DFT results

| Formula | Space group | System | expt. | Functional | Remark | Result |
|---|---|---|---|---|---|---|
| rhombohedral Mn6Si | R-3m, #166 | - | - | SevenNet-l3i5 (machine-learned potential) | without LO-TO splitting | highest optical phonon frequency at Γ 356 cm⁻¹ |
| monoclinic BiSeCl | P21/m, #11 | - | - | rev-vdW-DF2 | - | energy at which optical absorption first reaches 10 per micrometre 2.373 eV; R at 589 nm 33.93 %; 589 nm refractive index 3.780; optical constant k at λ = 589 nm 0.189; 193 nm refractive index 0.664; optical constant k at λ = 193 nm 1.321 |
| alpha-BiFeO3 | - | [1-100]–[11-20] shear strain: +1.8% | unstrained BiFeO3 (rhombohedrally distorted perovskite, R3c): ordered moment 4.11 μB (single crystal, for Fe) | r2SCAN+rVV10 | - | maximum local spin moment 3.879 μ_B |
| rhombohedral Ni2AgIn4 | R-3m, #166 | - | - | r2SCAN | - | near-Fermi-level density of states (DOS, window half-width ≈ 0.2 eV) 0.450 states/eV per atom; G_Hill 27.54 GPa; Hill-averaged Young's modulus 74.21 GPa; single-crystal elastic constant C11 110.3 GPa; single-crystal elastic constant C12 64.90 GPa; single-crystal elastic constant C13 64.54 GPa |
| orthorhombic ordered SnSe0.5Te0.5 | Pmn21, #31 | ε = +2.4% along [100], all other strain components zero | - | evGW@r2SCAN | - | calculated E_g 1.04 eV |
| orthorhombic Ti2Ni7 | Fmmm, #69 | - | - | LDA | doubtful: it includes the strain energy of another functional's geometry | ΔH_f -0.35 eV per atom |
| Bi2InS4I | C2/m | +1.5% biaxial strain in the (001) plane | - | PBEsol | - | elastic strain energy 2.779 meV atom⁻¹; average of the two in-plane principal stresses (tension taken as positive) 1.137 GPa |
| YAu | Cmcm | - | - | HSE12s | - | calculated E_g 0.00 eV |
| tetragonal Al4SnSiTe2 | I-4, #82 | (001) in-plane biaxial strain of +1% | - | HSE06 | - | calculated minimum direct energy gap 1.560 eV; elastic strain energy 1.443 meV atom⁻¹; average of the two in-plane principal stresses (tension taken as positive) 0.812 GPa |
| InGaPSb | R3m | +3% uniaxial strain along [11-20] | - | r2SCAN | - | average Poisson strain -0.728 % |
| CdAl4SbAs3Se | Pm | +0.75% biaxial strain in the (100) plane | - | PBEsol | - | calculated E_g 0.74 eV |
| monoclinic BiO2 | C2/c, #15 | (001) in-plane biaxial strain of +1% | unstrained BiO2 (C2/c): band gap 2.0 eV (powder) | LDA | - | calculated minimum direct energy gap 1.095 eV |
| hexagonal SrZnOTe | P63mc, #186 | - | - | MACE-MPA-0 (machine-learned potential) | - | lowest q = 0 optical phonon frequency ν_opt (minus sign if imaginary) 33.66 cm⁻¹ |
| trigonal B4NP2As | P3m1, #156 | - | - | mBEEF | - | directionally averaged hole effective mass (harmonic mean) 0.336 m_0 |
| trigonal YAl6BN8 | P3m1, #156 | - | - | HSE06 | - | mean atomic volume 10.7 Å³/atom |
| ordered Hf0.8Zr0.2Se2 | - | 2D form, ε_biax = +1.5% in plane | - | r2SCAN | doubtful | electron band mass 0.42 m_0 |